First-principles data

BiAuSr<sub>2</sub>O<sub>6</sub> in C2/m, No. 12
functional: TASK
hole mass (harmonic mean over directions): 2.959 m_e

Sc<sub>4</sub>O in Pm-3m, No. 221
functional: DFT (PBEsol)
remark: doubtful
density of states within about 0.2 eV of the Fermi level: 1.623 states/eV per atom

H<sub>2</sub>SO<sub>4</sub> (sulfuric acid) in C2/c, No. 15
functional: DFT-LDA
volume: 9.7 Å³/atom
measured: volume 11.15 Å³/atom (diffraction)

Al<sub>2</sub>Ga<sub>2</sub>B<sub>3</sub>P<sub>7</sub> in I-4m2, No. 119, keeping the Ga<sub>2</sub>Al<sub>2</sub>B<sub>3</sub>As<sub>7</sub> lattice
functional: r2SCAN0+SOC
calculated band gap: 2.51 eV

ordered In<sub>0.5</sub>Ga<sub>0.5</sub>S in R3m, No. 160
functional: r2SCAN+D3(BJ)
energy of formation: -0.75 eV/atom

clinopyroxene MgGeO3 in C2/c
functional: DFT (PBEsol)
calculated band gap: 2.60 eV
measured: MgGeO3 (Pbca): optical gap 5.68 eV (polycrystal, 295 K, diffuse reflectance)

Mg2HfRh4In in P4/mmm
functional: HSE06 hybrid DFT
remark: doubtful: it includes the strain energy of another functional's geometry
energy of formation: -0.94 eV/atom

BiInO<sub>3</sub> (bismuth indate) in R3c, No. 161
functional: r2SCAN meta-GGA
calculated band gap: 3.51 eV